DFT results

formula & space group & case & measured & theory & remark & result \\
\hline
ScGaN2 & P3m1 & +3% biaxial strain in the (0001) plane & - & PBEsol on HSE06 bands + SOC & - & electron mobility at 300 K (mean over directions) 498.5 cm²/(V s); electron mobility at 300 K (in the strained plane, on average) 626.3 cm²/(V s); electron mobility at 300 K (normal to the strained plane) 242.9 cm²/(V s); hole mobility at 300 K (mean over directions) 20.27 cm²/(V s); hole mobility at 300 K (in the strained plane, on average) 11.19 cm²/(V s); hole mobility at 300 K (normal to the strained plane) 38.42 cm²/(V s) \\
delafossite silver indium oxide & R$\bar{3}$m & +3% biaxial strain in the (0001) plane & AgInO2 (delafossite, R-3m): electron mobility = 1.4 cm²/(V s) (film, 3.3e+20 carriers per cm³, 298 K, Hall mobility, Sn-doped, degenerate n-type) & PBEsol on HSE06 bands + SOC & - & electron mobility at 300 K (mean over directions) 285.6 cm²/(V s); electron mobility at 300 K (in the strained plane, on average) 267.5 cm²/(V s); electron mobility at 300 K (normal to the strained plane) 321.7 cm²/(V s); hole mobility at 300 K (mean over directions) 10.20 cm²/(V s); hole mobility at 300 K (in the strained plane, on average) 11.97 cm²/(V s); hole mobility at 300 K (normal to the strained plane) 6.651 cm²/(V s) \\
rhombohedral ordered Ga$_{0.5}$Al$_{0.5}$N & R3m & - & Ga0.5Al0.5N (alloy, P63mc): electron mobility = 33.6 cm²/(V s) (film, doped, 1.4e+18 carriers per cm³, 295 K, Hall mobility, van der Pauw Hall effect), electron mobility = 74 cm²/(V s) (film, 4.4e+18 carriers per cm³, n-type, Si-In co-doped); Ga0.5Al0.5N (alloy, wurtzite, P63mc): hole mobility = 2.7 cm²/(V s) (film, 2.2e+17 carriers per cm³, p-type, Mg-doped, on AlN/sapphire template) & PBEsol on HSE06 bands + SOC & - & electron mobility at 300 K (mean over directions) 1297 cm²/(V s); electron mobility at 300 K (in the basal plane) 1286 cm²/(V s); electron mobility at 300 K (along c) 1320 cm²/(V s); hole mobility at 300 K (mean over directions) 60.44 cm²/(V s); hole mobility at 300 K (in the basal plane) 82.66 cm²/(V s); hole mobility at 300 K (along c) 15.98 cm²/(V s) \\
trigonal B$_2$NP & P3m1 & - & - & PBEsol on HSE06 bands + SOC & doubtful & electron mobility at 300 K (mean over directions) 473.0 cm²/(V s); electron mobility at 300 K (in the basal plane) 357.8 cm²/(V s); electron mobility at 300 K (along c) 703.5 cm²/(V s); electron mobility at 300 K (along the stress) 357.8 cm²/(V s); electron mobility at 300 K (across the stress, on average) 530.6 cm²/(V s); hole mobility at 300 K (mean over directions) 449.9 cm²/(V s) \\